formula	space group	functional	calculated band gap E_g [eV]	lab value
luzonite-type In3GaAs4	P-43m	hybrid DFT (HSE06)	0.6	In3GaAs4 (alloy, F-43m): band gap = 0.57 eV (13 K, photoluminescence)
YSi2	Cmmm	DFT (r2SCAN)	0.0	YSi2 (phase not stated): band gap = 0 eV (metallic, no gap)
SrIn4	C2/m	DFT (r2SCAN)	0.0	-
sulvanite copper niobium sulfide	P-43m	hybrid DFT (HSE06)	2.6	-
orthorhombic bismuth orthotantalate	Pbcn	hybrid DFT (HSE06)	4.1	BiTaO4 (P-1): band gap = 3.06 eV (powder, UV-vis diffuse reflectance)
monoclinic Ba2LaTaO6	C2/m	G0W0 with spin-orbit coupling	5.5	-
Mg3In2Se6	R-3m	r2SCAN+rVV10	1.2	-
tetragonal ordered ZnSe0.2S0.8	I-4	hybrid DFT (HSE06)	3.2	-
orthorhombic Ag2ZnGeSe2S2	Pmn2_1	hybrid DFT (HSE06)	1.5	-
tetragonal Y2Cu2In	P4/mbm	DFT (r2SCAN)	0.0	-
trigonal HgAs2	P-3m1	HSE06 with spin-orbit coupling	0.5	-
Ag3CdI3	C2/m	hybrid DFT (HSE06)	1.0	-